revPBE gives zinc blende HgSe a computed E_gap of 0.0 eV. Measurements on it find a band gap of 0.0 eV (zero-gap material).
HSE06 gives a 2D form of NiPS4 (C2/m) (2 layers) a computed E_gap of 0.0 eV.
PBEsol gives a (11-20)-oriented surface of wurtzite AlAs (P63mc) (16.2 Å film) a computed E_gap of 1.5 eV. In the lab, bulk AlAs (F-43m) shows a band gap of 2.15 eV (300 K).
HSE06@PBE gives a 2D form of hexagonal GaS (1 layer) a computed E_gap of 3.3 eV. As measured, GaS (beta-GaS, hexagonal layered, P63/mmc) has a band gap of 2.44 eV (few layers, 10.3 nm, spectroscopic imaging ellipsometry).